crystal	space group	system	method	remark	highest-frequency Γ mode without LO–TO splitting [1/cm]	experiment
Cs2WO2S2	C2/c	-1.5% biaxial strain in the (001) plane	r²SCAN	without LO-TO splitting	904	-
MoSnO4	P213	+3% biaxial strain in the (001) plane	r²SCAN	without LO-TO splitting	935	MoSnO4 (P213): highest zone-centre phonon 911 cm⁻¹ (nanostructure, Raman)
Sc2BiSbO8	Cmmm	-	r²SCAN	without LO-TO splitting	744	-
ZnWF6	R-3	-	r²SCAN	without LO-TO splitting	631	-